crystal & symmetry & case & functional & result & observed \\
\hline
ordered NaBa$_{0.5}$Sr$_{0.5}$Sb & #115 & - & SCAN & volume 38.9 Å³/atom & - \\
MgCu$_{3}$B & #221 & using the MgNi$_{3}$B cell parameters & r2SCAN meta-GGA & mean distance to the nearest neighbour 2.071 Å; mean distance from the Cu site to its 2 nearest neighbours 1.913 Å & - \\
ordered Ga$_{0.25}$Al$_{0.75}$P$_{0.25}$Sb$_{0.75}$ & #160 & - & PBEsol+D3(BJ) & volume 26.2 Å³/atom & - \\
PbHg2TeSSe & P21 & - & HLE17 & electron effective mass 0.39 m_e & - \\
LaAgSn & #186 & - & TASK & density of states within about 0.2 eV of the Fermi level 0.110 states/eV per atom & - \\
ordered ZnS$_{0.5}$Se$_{0.5}$ & #5 & - & AM05 & volume 21.4 Å³/atom & - \\
Ti$_{2}$N$_{2}$O & #36 & - & PET-OMAD-S (machine-learned potential) & shear modulus (Hill average) 27.91 GPa; Young's modulus (Hill average) 76.67 GPa; Poisson's ratio (Hill average) 0.374; longitudinal speed of sound in a polycrystal 6.959 km/s; transverse speed of sound in a polycrystal 3.125 km/s; elastic Debye temperature 414.4 K & - \\
alpha-cristobalite SiO$_{2}$ & - & - & r2SCAN+D3(BJ) & volume 13.6 Å³/atom & volume = 14.27 Å³/atom (diffraction) \\
InPO$_{4}$ & #141 & - & SevenNet-0+D3(BJ) (machine-learned potential) & bulk modulus 154 GPa & InPO4 (Cmcm): bulk modulus = 97 GPa (powder, synchrotron XRD in a diamond anvil cell) \\
CdGaAlSTe$_{3}$ & #1 & - & GGA-PBEsol & mean electronic relative permittivity 8.509; long-wavelength refractive index (mean over directions) 2.917 & - \\
In$_{4}$BiSb$_{3}$ & #107 & at 1.5 GPa & r2SCAN meta-GGA & lowest optical phonon at the zone centre (negative if imaginary) 34.52 cm⁻¹ & - \\
GeSi$_{8}$C & #160 & - & DFT-LDA & volume 17.8 Å³/atom & - \\